Computed values

| Crystal | Space group | System | expt. | Theory | Volume [Å³/atom] |
|---|---|---|---|---|---|
| Li2TaNbO6 | R3 | - | - | SevenNet-0 (machine-learned potential) | 11.6 |
| CoCu | Fd-3m | - | - | MEAM (force field) | 11.6 |
| Ti3NbO8 | P2/m | - | - | PBE | 11.0 |
| AgCrS2 | C2/m | -1.2% biaxial strain parallel to (001) | unstrained AgCrS2 (R3m): volume = 17.93 Å³/atom (4 K, diffraction) | MACE-MPA-0 (machine-learned potential) | 19.8 |
| Na3AgMnO3 | Cc | - | - | PBE+U | 16.9 |
| LuOCl | P4/nmm | - | - | PBE | 16.6 |
| PbNaO2 | P4/mmm | - | - | SevenNet-0 (machine-learned potential) | 14.2 |
| TiWTa2 | C2/m | C2/m-ordered, unlike-pair fraction 67% | - | EAM (force field) | 17.3 |
| Sc2Hf5ZrN2 | Amm2 | -2.25% biaxial strain parallel to (100) | - | PBE | 18.1 |
| GaAlNSb | P3m1 | - | - | PBE | 18.1 |
| Ba2RuNbO6 | P4/mmm | - | - | CHGNet 0.3.0 (machine-learned potential) | 14.0 |
| NiCu2Ru | P4/mmm | - | - | PBE | 12.4 |
| ScSi2NbO8 | I-4m2 | -1.2% biaxial strain in the (110) plane | - | PBEsol | 10.3 |
| Al2CO | P-6m2 | - | - | SevenNet-l3i5 (machine-learned potential) | 10.7 |
| ZrGe | Cmcm | - | - | PBEsol | 18.7 |
| Be3InPBi2 | P-6m2 | - | - | PBE | 22.2 |
| calcio-olivine (Ca2SiO4) | - | - | volume = 13.72 Å³/atom (diffraction) | r2SCAN | 13.8 |
| GaP | P-6m2 | at 1.5 gigapascals | GaP (F-43m) at ambient pressure: volume = 20.24 Å³/atom (diffraction) | GFN1-xTB (tight binding) | 27.1 |
| La2NiZnSb4 | P-4m2 | at 8 gigapascals | - | PBE | 23.1 |
| anatase TiO2 | I41/amd | -1% uniaxial strain along [110] | unstrained TiO2 (I41/amd): volume = 11.37 Å³/atom (298 K, diffraction) | PET-OMat-S+D3(BJ) (machine-learned potential) | 11.5 |
| Pb2ZrSnO6 | Amm2 | - | - | MACE-MPA-0 (machine-learned potential) | 14.7 |
| GaAl3N4 | C2/m | - | - | PBEsol | 10.1 |
| trigonal Se | P3121 | - | volume = 27.10 Å³/atom (diffraction) | r2SCAN | 28.6 |
| YPb3 | Pm-3m | at 10 gigapascals | YPb3 (Pm-3m) at ambient pressure: volume = 28.05 Å³/atom (diffraction) | r2SCAN+SOC | 25.0 |